Simulation summary

Li₂AuSb (lithium gold antimonide) in F4̄3m by LAK → average volume per atom 18.5 Å3/atom [observed: volume = 16.71 Å³/atom (diffraction)]
Ti2CN in C2/m, -3% uniaxial strain along [100] by PBEsol → average volume per atom 9.5 Å3/atom
PdPtGe₂S₆ in Cm by r2SCAN+rVV10 → average volume per atom 21.4 Å3/atom
ZrFe₂Sb (zirconium iron antimonide) in P6₃/mmc by PBEsol (remark: not the ground state) → average volume per atom 15.6 Å3/atom
Ir2PtMn in Pmmm by r2SCAN → average volume per atom 14.3 Å3/atom
CsNa₂CdF₅ (cesium sodium cadmium fluoride) in Immm by r2SCAN → average volume per atom 16.7 Å3/atom
Zr3NbMg2C2 in P-6m2 by MACE-MPA-0 (machine-learned potential) → average volume per atom 18.2 Å3/atom
BiSe2 in C2/m, -2.4% uniaxial strain along [010] by HSE06+D3 → average volume per atom 27.5 Å3/atom
ordered SnS₀.₄Se₀.₂Te₀.₄ in R3̄m, at 4 GPa by SevenNet-0 (machine-learned potential) → average volume per atom 26.3 Å3/atom
La₃Y₃P₂As₄ in C2, under uniaxial strain of +3% in the [010] direction by r2SCAN → average volume per atom 27.0 Å3/atom
W5Si3 in I4/mcm by HSEsol → average volume per atom 14.0 Å3/atom
Sr2PtNi3 in R-3m by MACE-MPA-0 (machine-learned potential) → average volume per atom 18.0 Å3/atom
Hf₂TiW₃C₂ (hafnium titanium tungsten carbide) in P3m1 by PBEsol → average volume per atom 14.6 Å3/atom
KLiWO4 in I-4 by HSE06 → average volume per atom 19.5 Å3/atom
Nb₄MoSi₃ (niobium molybdenum silicide) in I4/mcm by PBEsol → average volume per atom 15.3 Å3/atom
sudovikovite (PtSe₂) by rev-vdW-DF2 → average volume per atom 20.6 Å3/atom [observed: volume = 20.18 Å³/atom (diffraction)]
Nb3WCo2Ge3 in Amm2 by r2SCAN (remark: doubtful) → average volume per atom 14.8 Å3/atom
Ga2AlAs3 in Cmc21, -1% uniaxial strain along [100] by r2SCAN → average volume per atom 22.7 Å3/atom
intermetallic Ni₂MnFe in P4/mmm by PBEsol → average volume per atom 10.7 Å3/atom
intermetallic Fe₆PtPd in Cm by PBEsol → average volume per atom 12.4 Å3/atom
LuCo3CuC in P6/mmm by PBEsol → average volume per atom 11.5 Å3/atom
B2 CoGa, at 15 GPa by r2SCAN → average volume per atom 10.8 Å3/atom [observed: CoGa (Pm-3m) at ambient pressure: volume = 11.92 Å³/atom (diffraction)]
γ-Cu3Sn in Fm-3m, at 16 GPa by r2SCAN → average volume per atom 12.8 Å3/atom [observed: Cu3Sn (Cmcm) at ambient pressure: volume = 14.27 Å³/atom (293 K, diffraction)]
intermetallic Rh₃IrAl₄ in P4/mmm, biaxially strained by +1% in the (110) plane by PBEsol → average volume per atom 13.3 Å3/atom
AsCl₃ in R3̄ by vdW-DF → average volume per atom 33.3 Å3/atom
Ti in R3̄m, under uniaxial strain of -1.6% in the [11̄00] direction by PET-OMAD-S (machine-learned potential) → average volume per atom 16.7 Å3/atom [observed: unstrained Ti (P63/mmc): volume = 17.64 Å³/atom (diffraction)]
In₂Te₃ (indium telluride) in Fdd2 by PBEsol → average volume per atom 29.3 Å3/atom [observed: In2Te3 (F-43m): volume = 35.18 Å³/atom (diffraction)]
MnCo3 in P-6m2 by OFR2 (remark: doubtful) → average volume per atom 10.2 Å3/atom
Mn₅Co₆Si (manganese cobalt silicide) in Immm, biaxially strained by +1.5% in the (001) plane by MACE-MPA-0 (machine-learned potential) → average volume per atom 11.8 Å3/atom
SrMgLiSi2 in P42/mmc by TM → average volume per atom 21.0 Å3/atom
TiCo7 in P-6m2 by MEAM (force field) → average volume per atom 11.4 Å3/atom
intermetallic Ta₅Rh in Cmmm, under uniaxial strain of +2% in the [100] direction by PET-OMAD-S (machine-learned potential) → average volume per atom 17.0 Å3/atom